First-principles data

## orthorhombic HfOsSi (Pnma)
DFT-r2SCAN results
V/N: 16 A^3/atom

## monoclinic Bi<sub>9</sub>Cd<sub>7</sub>La<sub>2</sub>Sn<sub>2</sub> (Cm), no spin
DFT-r2SCAN results
V/N: 34 A^3/atom

## orthorhombic B<sub>2</sub>Co<sub>2</sub>Hf (Fddd)
DFT-r2SCAN results
V/N: 11 A^3/atom

## monoclinic Fe<sub>3</sub>O<sub>5</sub> (C2/c)
r2SCAN+U results
V/N: 10 A^3/atom

## orthorhombic cesium tellurate (Pnma)
DFT-r2SCAN results
V/N: 24 A^3/atom

## LiFe4CrO8 (C2/m)
PBE+U results
V/N: 11 A^3/atom

## tetragonal potassium manganese fluoride (I4/mcm)
r2SCAN+U results
V/N: 15 A^3/atom
experiment: KMnF3 (Pm-3m): volume = 14.70 Å³/atom (298 K, diffraction)

## monoclinic thiodithiazyl dichloride (P2<sub>1</sub>)
PBE+D3 results
V/N: 22 A^3/atom

## PdGa (P213)
DFT-PBE results
V/N: 15 A^3/atom
experiment: volume = 14.68 Å³/atom (295 K, diffraction)

## tetragonal BrF<sub>2</sub>Fe (P4<sub>2</sub>/mnm)
r2SCAN+U results
V/N: 16 A^3/atom

## rhombohedral Ba<sub>3</sub>O<sub>9</sub>Tm<sub>4</sub> (R3)
DFT-r2SCAN results
V/N: 16 A^3/atom
experiment: volume = 16.51 Å³/atom (diffraction)

## MnFeNi4Ga2 (P4/mmm)
DFT-r2SCAN results
V/N: 12 A^3/atom